| Compound | Space group | Case | Functional | Remark | Result | experiment |
|---|---|---|---|---|---|---|
| YbH₄N₂ | I4₁/amd, no. 141 | - | DD-r2SCANH | 4f levels left out | computed band-gap energy 5.47 eV | - |
| Ti4CoCu | P4/mmm | -0.5% biaxial strain in the (110) plane | r2SCAN meta-GGA | - | D(E) averaged from about 0.2 eV below to about 0.2 eV above E_F 0.592 states/eV per atom; degree of spin polarisation around E_F 2.44 %; maximum local spin moment 1.157 μ_B; elastic strain energy 0.589 meV/atom; mean in-plane stress σ_∥ (positive = tensile) -1.087 GPa | - |
| Ca4Ti3O10 | I4/mmm | - | MACE-MPA-0 (machine-learned potential) | - | lowest optical-branch frequency at the BZ center (negative for an imaginary mode) -106.2 cm-1 | - |
| Bi₂Ga₂Ca | P6₃/mmc, no. 194 | - | DFT-LDA | - | D(E) averaged from about 0.2 eV below to about 0.2 eV above E_F 0.074 states/eV per atom | - |
| Al₅Cr | P6̄2m, no. 189 | - | SCAN+rVV10 | - | atomic volume 14.9 Å3/atom | - |
| Sr₃Ga₃Ge₂TaO₁₄ | P321, no. 150 | biaxially strained by +3% in the (0001) plane, cell otherwise fixed | r2SCAN+D3(BJ) | - | elastic strain energy 15.78 meV/atom; mean in-plane stress σ_∥ (positive = tensile) 5.891 GPa | - |
| Au₂Pd₁₀SeS | I4/mmm, no. 139 | +2% uniaxial deformation along [001], cell otherwise fixed | DFT (PBEsol) | doubtful: two programs disagree under PBEsol | elastic strain energy 4.215 meV/atom | - |
| PbAl₂Co₂ | P3̄m1, no. 164 | - | PET-OMat-S (machine-learned potential) | - | compression modulus 120 GPa | - |
| GaAl₂Co₄Mn | Pmmm, no. 47 | - | PBEsol+DMFT | - | largest long-lived d-shell local moment in the paramagnetic state 3.341 μ_B; max. instantaneous d moment 3.543 μ_B | - |
| Al₄In₂N₃As₃ | P3m1, no. 156 | applied [0001]–[11̄00] shear of +4.5% | WC | - | D(E) averaged from about 0.4 eV below to about 0.4 eV above E_F 0.097 states/eV per atom | - |
| ZrSnS₂Se₂ | C2/m, no. 12 | - | LDA+SOC | - | D(E) averaged from about 0.2 eV below to about 0.2 eV above E_F 0.194 states/eV per atom | - |
| Ge₂Sb₂Se₅ | P3̄m1, no. 164 | ordered, space group P3̄m1, 43% unlike pairs | r2SCAN+rVV10 | - | atomic volume 25.2 Å3/atom | - |
| Mn₂TaS₆ | C2/m, no. 12 | spin-polarized, FM | HSE06+D3(BJ) | - | computed band-gap energy 0.00 eV | - |
| Au | Cmcm, no. 63 | - | MACE-MPA-0 (machine-learned potential) | doubtful | isotropic shear modulus μ (Hill approximation) 23.01 GPa; E_VRH 65.34 GPa; Poisson's ratio (Voigt–Reuss–Hill average) 0.420; polycrystalline longitudinal sound velocity 3.039 km/s; speed of sound (shear waves, polycrystal) 1.128 km/s; Debye temperature (elastic) 145.2 K | Au (Fm-3m): Young's modulus 77 GPa (298 K, commercial purity), Poisson's ratio 0.44 (annealed), longitudinal speed of sound 3.25 km/s (polycrystal); Au (fcc, Fm-3m): shear modulus 28 GPa (polycrystal); Au (phase not stated): transverse speed of sound 1200 m/s, or 1.2 km/s (from measured elastic properties), Debye temperature 165 K (value at absolute zero) |
| Au₄In₂SbP | I4/mmm, no. 139 | - | PET-OMat-S (machine-learned potential) | - | lowest optical-branch frequency at the BZ center (negative for an imaginary mode) -41.93 cm-1 | - |
| CoNi2Ga | P4/mmm | -1% biaxial strain in the (001) plane | r2SCAN meta-GGA | without LO-TO splitting | maximum zone-center phonon frequency (no LO-TO splitting) 287 cm-1 | - |
| W₃HfC₂N₂ | C2/m, no. 12 | - | HISS | - | computed band-gap energy 0.00 eV | - |
| Cd2Zn3Se5 | I-4m2 | +3.6% biaxial strain in the (001) plane, other dimensions held | r2SCAN+D3(BJ) | - | conduction-band effective mass 0.10 mₑ | - |
| Sn₂CoFe₄ | R3̄m, no. 166 | - | MACE-MPA-0 (machine-learned potential) | - | isotropic shear modulus μ (Hill approximation) 49.94 GPa; E_VRH 134.2 GPa; elastic constant C11 252.9 GPa; elastic constant C12 117.4 GPa; elastic constant C13 84.47 GPa; elastic constant C33 214.2 GPa | - |
| Mg3La3Pt2Pd | P-62m | -1% biaxial strain in the (0001) plane | DFT (PBEsol) | - | computed band-gap energy 0.00 eV | - |
| Mg₆Pb₂Se₄Te₃S | Fmm2, no. 42 | -2% (001) biaxial strain | r2SCAN meta-GGA | - | atomic volume 30.8 Å3/atom | - |
| C₁₂H₁₂N₂Te₂ | P1̄, no. 2 | under uniaxial strain of -1.5% in the [001] direction | r2SCAN+rVV10 | - | conduction-band effective mass 1.32 mₑ | - |
| Pd₄NiRu | Amm2, no. 38 | - | DFT (PBEsol) | - | computed band-gap energy 0.00 eV | - |
| Ba3GeSe4 | P4/mmm | on the lattice of Ba3GeS4 | r2SCAN meta-GGA | - | conduction-band effective mass 0.22 mₑ | - |